Compound	Symmetry	System	observed	Functional	Average volume per atom [Å^3/atom]
orthorhombic VSnF8	Cmmm, No. 65	-	-	r2SCAN+rVV10	12.2
tetragonal ZnThAsN	P4/nmm, No. 129	-	-	r2SCAN+D4	18.7
orthorhombic Ni5EuH4	Cmmm, No. 65	-	-	r2SCAN	9.3
orthorhombic PtVSi	Pnma, No. 62	NSP calculation	-	r2SCAN	14.0
monoclinic Mn2CuF6	P2, No. 3	-	-	r2SCAN+U	12.3
tetragonal BeCaCl4	I4_1/a, No. 88	-	-	PBE0	21.6
triclinic NH4PCl4	P-1, No. 2	-	-	r2SCAN+D4	16.9
Cs2CdI4	I-42m	-	Cs2CdI4 (P21/m): volume 48.66 Å³/atom (295 K, diffraction)	r2SCAN	50.8
hexagonal Tl2Au3Na2	P6/mmm, No. 191	-	-	r2SCAN	23.1
monoclinic BiAsTeSe2	P2_1/c, No. 14	-	-	r2SCAN+D4	29.5
K2NiF4-type PbBa2O4	-	-	volume 17.53 Å³/atom (diffraction)	r2SCAN	17.8
orthorhombic TaSrCsO4	P2_12_12_1, No. 19	-	-	r2SCAN	18.5
rhombohedral Zn4Ni6Mn3Sb7	R3, No. 146	-	-	r2SCAN	17.7
tetragonal Ni2CaGe2	I4/mmm, No. 139	-	-	PBE	16.8
monoclinic NaMgCN5	P2_1/m, No. 11	-	-	r2SCAN	12.0
orthorhombic MoCrCaO4	Imma, No. 74	-	-	r2SCAN+U	12.6
rhombohedral CoRbBr3	R-3c, No. 167	-	-	r2SCAN+rVV10	27.4
tetragonal Li11O2Br7	I4/mmm, No. 139	-	-	PBE	17.1
xenotime-type LuAsO4	-	-	volume 12.53 Å³/atom (diffraction)	PBE	13.0
trigonal BaGeTeO6	P312, No. 149	-	-	r2SCAN	14.7
orthorhombic NaAsF4	P2_12_12, No. 18	-	-	r2SCAN	15.0
triclinic Ga4TlAsP4	P1, No. 1	-	-	r2SCAN+rVV10	21.7
VFeNiZn	F-43m	-	-	r2SCAN	11.8
hexagonal Hf4MgS5	P6_3/mmc, No. 194	-	-	r2SCAN	17.1
MnCo2Zn2	P41212	-	-	r2SCAN	12.6
monoclinic NO3Cl	Pc, No. 7	-	-	rev-vdW-DF2	17.8
monoclinic Pb2K2TeSe2	C2/c, No. 15	-	-	PBEsol	36.6
cubic TaCs2Cl6	Fm-3m, No. 225	-	volume 30.10 Å³/atom (200 K, diffraction)	rev-vdW-DF2	29.6
monoclinic Au7Rb2As4	C2, No. 5	-	-	PBE	29.8
cubic LaSr2AsO6	Fm-3m, No. 225	-	-	r2SCANh	14.1
KFe4Sb12	Im-3	-	-	r2SCAN	23.3
tetragonal Au4Mg2YGd	P4/mmm, No. 123	-	-	r2SCAN	20.7